PET-OMAD-S (machine-learned potential) predicts that NbAl2 [No. 139] (at 3 GPa) (remark: without LO-TO splitting) has a highest zone-center phonon frequency of 329 cm-1.

PBE gives TaNbSb2O10 [Pm] a volume of 14.1 Å³/atom.

r²SCAN+rVV10 predicts that β-Sn3N4 [P63/m] has a volume of 16.5 Å³/atom.

GFN1-xTB (tight binding) predicts that InAs [Pa-3] has a volume of 24.0 Å³/atom. When InAs (F-43m) is measured, the volume is 27.79 Å³/atom (diffraction).

SCAN gives Ta2CN [No. 187] (-1.2% strain applied along the [0001] axis) a volume of 10.9 Å³/atom.

r²SCAN gives Sr2ZnBi2 [No. 72] (-1.2% strain applied along the [001] axis) a lattice constant a of 7.069 Å, a lattice constant b of 13.87 Å, a lattice constant c of 6.836 Å, a density of 6.525 g/cm³, a mean distance to the nearest neighbour of 3.005 Å and a shortest distance from Bi to its first shell of neighbours of 2.825 Å.

PBE gives MgFeCr4O8 [No. 44] (under uniaxial strain of +1.5% in the [100] direction, other dimensions fixed) a mean distance to the nearest neighbour of 1.998 Å, a shortest distance from Fe to its first shell of neighbours of 1.982 Å and a longest distance from Fe to its first shell of neighbours of 2.003 Å.

PBEsol predicts that MnFePtNi [No. 47] ((100)-plane biaxial strain: +1%) (remark: not the ground state) has a volume of 12.2 Å³/atom.

PET-OMat-S (machine-learned potential) gives ScBi2TiO6 [No. 146] (remark: without LO-TO splitting) a highest zone-center phonon frequency of 625 cm-1.

PBEsol gives InGa2N3 [No. 119] a hole mass (harmonic mean over directions) of 0.208 m_e.

rev-vdW-DF2 gives SnHfO3 [R-3] (-4.5% biaxial strain in the (0001) plane) a lattice constant a of 5.169 Å, a lattice constant c of 21.42 Å, a density of 6.938 g/cm³, a mean distance to the nearest neighbour of 2.069 Å, a shortest distance from O to its first shell of neighbours of 2.052 Å and a longest distance from O to its first shell of neighbours of 2.135 Å.

r²SCAN predicts that TiSi3O8 [P-4m2] (-1% uniaxial strain along [001]) has a volume of 18.6 Å³/atom.

PBE predicts that Eu2OTe [No. 166] has a formation energy of -2.02 eV/atom.

rigid-ion Morse (force field) predicts that MgZn4O5 [No. 166] ((0001)-plane biaxial strain: -1%) has an energy relative to the unstrained cell of 2.230 meV/atom and a mean in-plane stress, positive in tension of -4.004 GPa.

PBE+rVV10L predicts that Ba2TaZrO6 [No. 123] (at 5 GPa) has a density of states within about 0.2 eV of the Fermi level of 0.187 states/eV per atom.

PBE gives InGaO3 [No. 161] (+0.8% strain applied along the [11-20] axis) a calculated band gap of 1.75 eV. In experiments on unstrained InGaO3 (β-Ga2O3 type, C2/m), the band gap is 3.3 eV (approximate).

PBE gives NaLuPd6O8 [No. 200] a volume of 12.3 Å³/atom.

r²SCAN gives a 2D slab of HfZrP2ICl an electron affinity of 4.44 eV.

r²SCAN gives CdZnS2 [No. 160] a hole mass (harmonic mean over directions) of 0.406 m_e.

PBE predicts that Cd5HgS3Se3 [No. 8] ((001)-plane biaxial strain: +3%) has a mean electron effective mass of 0.05 m_e.

PBE predicts that YHfRu2 [No. 123] has a density of 10.65 g/cm³, a mean distance to the nearest neighbour of 2.838 Å, a lattice constant a of 3.300 Å, a lattice constant c of 6.726 Å and a mean distance from the Y site to its 8 nearest neighbours of 2.959 Å.

PBE+D3(BJ) predicts that MoVS4 [No. 187] ((0001)-plane biaxial strain: +1.5%) has a density of states within about 0.2 eV of the Fermi level of 0.296 states/eV per atom, a spin polarisation near the Fermi level of -48.16 % and a largest spin moment on one atom of 0.714 μB.

PBE predicts that smithsonite (zinc(II) carbonate) [No. 167] ((0001)-plane biaxial strain: +2.25%) has a calculated band gap of 3.69 eV.

PBEsol gives B2 MnPd [No. 221] a net magnetic moment of 0.00 μB/atom.